Simulation summary

compound, space group, experiment, functional, vL (polycrystal) [km/s], "speed of sound (shear waves, polycrystal) [km/s]", θD from elastic constants [K]
zincblende aluminum nitride, -, "AlN (P63mc): longitudinal speed of sound 10.79 km/s (ceramic, average over several tests, plate impact tests), transverse speed of sound 6.4 km/s (from the single-crystal elastic constants); AlN (wurtzite, P63mc): Debye temperature 1150 K", r2SCAN, 10.89, 6.366, 961.9
MoFePtNi, P4mm, -, PBE, 5.384, 2.951, 410.8
Ga₃In₃As₄PSb, "Pm, No. 6", -, PET-OMat-S (machine-learned potential), 4.202, 2.373, 261.4
L12 Au₃Ag, "Pm-3m, No. 221", -, r2SCAN, 3.224, 1.200, 156.5
InP (indium(III) phosphide), -, "longitudinal speed of sound 5.13 km/s, transverse speed of sound 3.1 km/s (zincblende, 300 K), Debye temperature 321 K", SevenNet-0 (machine-learned potential), 4.668, 2.603, 289.7
Al₂GaIn₅P₆As₂, "Cm, No. 8", -, SevenNet-l3i5 (machine-learned potential), 4.917, 2.810, 318.4
Al₃Ga₃AsP₂Sb₃, "P31m, No. 157", -, PET-MAD-S 1.6+D3(BJ) (machine-learned potential), 5.019, 2.815, 320.9
diamond (carbon), -, "longitudinal speed of sound 18.3 km/s (diamond, average longitudinal velocity), transverse speed of sound 12.8 km/s (diamond), Debye temperature 2240 K (diamond, from elastic constants)", PBE, 17.98, 12.24, 2222
Rb₃CsH₄, "Pm-3m, No. 221", -, PBEsol, 2.796, 1.695, 184.9
LiZnP, F-43m, -, BLYP, 5.778, 3.608, 462.6
In₄Se₃S, "Pm, No. 6", -, PBEsol, 3.097, 1.789, 202.3
ZnCd₃Te₃Se, "R3m, No. 160", -, PBEsol, 3.416, 1.605, 170.5
InAl₂Ga₃N₆, "P31m, No. 157", -, SevenNet-l3i5 (machine-learned potential), 7.314, 4.083, 592.2
Al₂GaInSb₂As₂, "Pm, No. 6", -, PBEsol, 4.467, 2.481, 273.8
AlGaIn₂Sb₂As₂, "Pmm2, No. 25", -, PET-OMat-S (machine-learned potential), 4.035, 2.269, 242.5
B₄PN₃, "Cm, No. 8", -, MACE-MPA-0 (machine-learned potential), 11.44, 6.463, 1094
AlAs (aluminum arsenide), -, "longitudinal speed of sound 5.7 km/s (approximate, derived from GaAs/AlAs superlattice line frequencies with elastic model, along growth axis, Raman folded acoustic phonons), Debye temperature 417 K (sphalerite)", PET-MAD-S 1.6 (machine-learned potential), 5.740, 3.295, 383.6
diamond cubic Si, Fd-3m, "longitudinal speed of sound 8.47 km/s, transverse speed of sound 5.33 km/s, Debye temperature 645 K (cubic, single crystal)", r2SCAN, 9.053, 5.471, 662.0
MgO (magnesia), -, "longitudinal speed of sound 9.7 km/s (periclase, 298 K, VRH aggregate from single-crystal moduli), transverse speed of sound 6.039 km/s (rock salt, 293 K, Hill average of single-crystal constants, resonance), Debye temperature 945 K (300 K, from elastic constants)", MACE-MPA-0 (machine-learned potential), 9.299, 5.739, 885.6
Ga₄In₂PSb₄As, "Pm, No. 6", -, SevenNet-l3i5 (machine-learned potential), 3.599, 1.947, 210.4
cubic strontium hafnate, "Pm-3m, No. 221", "SrHfO3 (orthorhombic perovskite, Pnma): longitudinal speed of sound 6118 m/s, or 6.118 km/s (ceramic, 298 K, 91% dense, ultrasonic pulse-echo), transverse speed of sound 3531 m/s (ceramic, 298 K, 91% dense, ultrasonic pulse-echo), Debye temperature 490 K (ceramic, from elastic constants, 91% dense, ultrasonic pulse-echo)", PBEsol, 6.448, 3.715, 512.7
InGa4P3As2, Cm, -, PBEsol, 5.261, 3.025, 356.6
3C-SiC, F-43m, "longitudinal speed of sound 11.2 km/s (cubic), Debye temperature 1200 K (3C, quoted as acoustic-phonon Debye temperature, approximate); SiC (phase not stated): transverse speed of sound 7.8 km/s (ceramic, armour-grade tile, density 3.154 g/cm3, ultrasonic)", vdW-DF-cx, 12.18, 7.709, 1149
Ga₂In₃P₄As, "Imm2, No. 44", -, PBEsol, 4.997, 2.782, 321.1
TaNbN2, Pc, -, PBE, 7.519, 4.598, 680.9
Cu, Fm-3m, "longitudinal speed of sound 4760 m/s (fcc), transverse speed of sound 2.33 km/s (polycrystal), Debye temperature 344 K (fcc)", MACE-MPA-0 (machine-learned potential), 4.681, 2.286, 333.5
WMoPb₂O₈, "I-4, No. 82", -, PBEsol, 3.765, 1.837, 250.5
Cu₂Co, "I4/mmm, No. 139", -, PBEsol, 5.435, 2.666, 400.5
Al₂Ga₂InAs₅, "Imm2, No. 44", -, LDA, 5.040, 2.833, 328.8
Pt₄KCsSe₆, "R3m, No. 160", -, PBEsol, 2.478, 1.356, 150.6
Al4AsP3, P-43m, -, GFN1-xTB (tight binding), 6.629, 3.659, 437.1
LuYO₃, "C2/m, No. 12", -, PBEsol, 5.272, 2.499, 357.1